PbZrSr₂O₆ (space group #53); DFT-PBEsol; formation energy: -2.58 eV atom⁻¹
NiTi2Ge2 (space group C2/m); DFT-PBEsol; formation energy: -0.68 eV atom⁻¹
SrPt2As (space group I-42d); DFT-HSE06; formation energy: -0.84 eV atom⁻¹
Cs2PoI6 (space group Fm-3m); N12; volume: 48.7 A^3/atom [expt.: volume 45.52 Å³/atom (diffraction)]
CaLaSe2 (space group P4/mmm); DFT-r2SCAN; volume: 27.5 A^3/atom
Co₂VTa₃ (space group #42), +1% uniaxial strain along [001]; DFT (LDA); electronic density of states near the Fermi level (within about 0.2 eV): 0.933 states/eV per atom
CoLa₂Ba (space group #166); PET-OMat-S (machine-learned potential); G_VRH: 7.67 GPa; VRH Young's modulus: 20.09 GPa; elastic constant C11: 38.86 GPa; elastic constant C12: 14.84 GPa; elastic constant C13: 7.39 GPa; elastic constant C33: 26.49 GPa
Hg₂Zn₆S₆TeSe (space group #44), +1.6% biaxial strain in the (001) plane; DFT-HSE06; average electron effective mass: 0.15 m0
SiPd₂ (space group #139); DFT (LDA) (remark: doubtful); mean Fermi velocity ⟨v_F⟩: 7.663 10⁵ m/s
IrCo11 (space group P-62m); SevenNet-l3i5 (machine-learned potential); frequency of the lowest Γ-point optical mode (negative values denote imaginary frequencies): 70.00 cm⁻¹
Sn₅GaMn₆Zr (space group #187); DFT (LDA); total magnetic moment per atom: 0.99 μB/atom
PtNbS₃Se (space group #156); DFT-HSE06 (remark: doubtful: it includes the strain energy of another functional's geometry); formation energy: -0.72 eV atom⁻¹
stannite SnHgCu₂Se₄, -1% biaxial strain in the (001) plane; DFT-PBEsol; E_strain: 0.973 meV atom⁻¹; average in-plane normal stress (+ tensile, − compressive): -0.600 GPa
C10H4N2S2 (space group P21/c), +3% biaxial strain in the (010) plane, other dimensions held; rVV10; reciprocal of the direction-averaged inverse hole effective mass: 2.922 m0
MgCd2SnO4 (space group Imm2); vdW-DF (remark: doubtful: it relaxed to a cell whose proportions differ from the given one's by over 8%); calculated band-gap energy: 0.83 eV
AuPdV₂S₄ (space group #149); DFT-r2SCAN; density: 6.775 g/cm³; mean NN distance: 2.317 Å; unit-cell edge length a: 5.486 Å; lattice parameter c: 15.05 Å